Computed values

formula	symmetry	case	theory	remark	mean atomic volume [Å³ per atom]	experiment
EuHg	R$\bar{3}$m	-	PET-OMat-S (machine-learned potential)	doubtful: it relaxed to a cell whose proportions differ from the given one's by over 8%	35	EuHg (Pm-3m): volume 29.21 Å³/atom (diffraction)
Cu$_{3}$Ge	Pm$\bar{3}$m	-	PBEsol	-	12	-
KScSiSe$_{2}$S$_{2}$	P2$_{1}$	-	r2SCAN	-	25	-
Ag$_{3}$ZrSe$_{4}$	Pc	-	PET-OMat-S (machine-learned potential)	-	28	-
V4Pt	Fmmm	at 12 GPa	AM05	-	13	-
YPdSi	P63/mmc	-	OFR2	-	19	-
Zr$_{6}$OsNi	I4/mmm	-	MACE-MPA-0 (machine-learned potential)	-	20	-
C$_{8}$H$_{28}$F$_{10}$N$_{4}$O$_{2}$Ti$_{2}$	P2$_{1}$/c	at 2.5 GPa	MACE-MPA-0 (machine-learned potential)	not the ground state	9	C8H28F10N4O2Ti2 (P21/c) at ambient pressure: volume 8.26 Å³/atom (293 K, diffraction)
Mg$_{4}$PdRh	Cmmm	-	vdW-DF3-opt2	-	17	-
C$_{18}$H$_{10}$Te$_{4}$	P$\bar{1}$	at 3 GPa	PET-OMat-S+D3(BJ) (machine-learned potential)	-	11	-
MgBr$_{2}$	I$\bar{4}$2d	-	GAM	-	36	-
BePb4SSe4	I4/m	-	PBEsol	-	25	-
Cd$_{5}$OTe$_{4}$	I$\bar{4}$m2	at 0.5 GPa	PBEsol	-	29	-
Pd6AuCu2Sn3	Pmmm	-1.5% biaxial strain in the (010) plane	BEEF-vdW	-	17	-
YbPt	Pm$\bar{3}$m	-	rVV10	-	21	YbPt (Pnma): volume 20.63 Å³/atom (diffraction)
ZrIrCo$_{4}$	F$\bar{4}$3m	+1% [001] uniaxial strain	r2SCAN	-	13	-
C$_{2}$H$_{4}$Sb$_{4}$	Cc	at 1.5 GPa	PET-MAD-S 1.6+D3(BJ) (machine-learned potential)	-	17	-
ZrPtSi	Pnma	+3.6% [100] uniaxial strain	PBEsol	-	16	unstrained ZrPtSi (Pnma): volume 16.17 Å³/atom (295 K, diffraction)
YCu2Sn2	P4/nmm	+2% biaxial strain in the (001) plane	PBEsol	-	20	-
SiO$_{2}$	P2$_{1}$/c	-	PBEsol	doubtful: it relaxed to a cell whose proportions differ from the given one's by over 8%	12	SiO2 (P3221): volume 12.55 Å³/atom (diffraction)
Y$_{2}$BiO$_{2}$	I4/mmm	-	r2SCAN	-	20	-
Ta$_{2}$CoAg	Pmm2	-	SevenNet-l3i5 (machine-learned potential)	-	16	-
ordered Hg$_{0.75}$Zn$_{0.25}$S	Amm2	-	PET-OMAD-S (machine-learned potential)	-	24	-
VTi$_{5}$C$_{6}$	C2/m	-0.75% (100) biaxial strain	MACE-MPA-0 (machine-learned potential)	-	10	-